Simulation summary

DFT-r2SCAN run on Nb5Se4 in I4/m, #87, +3% biaxial strain in the (110) plane, other dimensions held finished: D(E) averaged from about 0.2 eV below to about 0.2 eV above E_F = 0.540 states/eV per atom, E_strain = 27.98 meV per atom, mean biaxial stress (tension positive) = 7.086 GPa
rSCAN run on RuH3 in Pm-3m, #221, on the lattice of FeH3 finished: D(E) averaged from about 0.2 eV below to about 0.2 eV above E_F = 0.237 states/eV per atom, Fermi-surface average of v_F = 7.851 10⁵ m/s
DFT (LDA) run on UGe2 in Cmmm, +1.5% biaxial strain in the (100) plane finished: D(E) averaged from about 0.2 eV below to about 0.2 eV above E_F = 1.833 states/eV per atom, spin polarization near E_F = 56.23 %, highest spin moment of any atom = 1.247 Bohr magnetons, E_strain = 4.606 meV per atom, mean biaxial stress (tension positive) = 2.275 GPa; vs measured: unstrained UGe2 (orthorhombic, Cmmm): ordered moment = 1.5 μB (single crystal, for U)
TASK run on Lu4PdPtN4 in Cmmm, #65 finished: D(E) averaged from about 0.2 eV below to about 0.2 eV above E_F = 0.049 states/eV per atom
DFT-PBEsol run on Ti5Rh in C2/m finished: D(E) averaged from about 0.2 eV below to about 0.2 eV above E_F = 1.429 states/eV per atom
SCAN run on Ta4ZnSnC2 in P-6m2 finished: D(E) averaged from about 0.2 eV below to about 0.2 eV above E_F = 0.513 states/eV per atom
DFT-PBEsol run on Pb2H3Br in P-3m1 finished: D(E) averaged from about 0.2 eV below to about 0.2 eV above E_F = 0.058 states/eV per atom
DFT-r2SCAN run on PtPdAgIn in Pmmm, #47 finished: D(E) averaged from about 0.2 eV below to about 0.2 eV above E_F = 0.205 states/eV per atom
LDA (VWN) run on ScTe in P63/mmc, +1% biaxial strain in the (0001) plane finished: D(E) averaged from about 0.2 eV below to about 0.2 eV above E_F = 0.627 states/eV per atom
vdW-DF run on NbW2S5Te in Cm, #8 finished: D(E) averaged from about 0.2 eV below to about 0.2 eV above E_F = 0.359 states/eV per atom
optB88-vdW run on Ti4CuAl in P4/mmm finished: D(E) averaged from about 0.2 eV below to about 0.2 eV above E_F = 0.916 states/eV per atom
DFT-PBEsol run on Y2SnC in P63/mmc, -2.4% uniaxial strain along [11-20] finished: D(E) averaged from about 0.2 eV below to about 0.2 eV above E_F = 0.403 states/eV per atom, E_strain = 5.835 meV per atom, applied uniaxial stress (σ > 0 for tension) = -3.482 GPa
r2SCAN+rVV10 run on TiPtTe4 in P2/m, at 1.5 GPa finished: D(E) averaged from about 0.2 eV below to about 0.2 eV above E_F = 0.519 states/eV per atom
DFT-r2SCAN run on L10 NiFe in P4/mmm, +2.25% shear strain between [001] and [110] finished: D(E) averaged from about 0.2 eV below to about 0.2 eV above E_F = 0.605 states/eV per atom, Fermi-surface average of v_F = 5.200 10⁵ m/s, spin polarization near E_F = -55.67 %, highest spin moment of any atom = 2.954 Bohr magnetons, E_strain = 1.959 meV per atom, tangential stress = 2.567 GPa; vs measured: unstrained Fe0.5Ni0.5 (alloy, Fm-3m): ordered moment = 2.6 μB (for Fe, neutron diffraction and magnetometry)
DFT-PBEsol run on CoPb in C2/m, #12, on the lattice of CoSn finished: D(E) averaged from about 0.2 eV below to about 0.2 eV above E_F = 0.769 states/eV per atom
M11-L run on NiCuAl3 in Imm2, #44 finished: D(E) averaged from about 0.2 eV below to about 0.2 eV above E_F = 0.297 states/eV per atom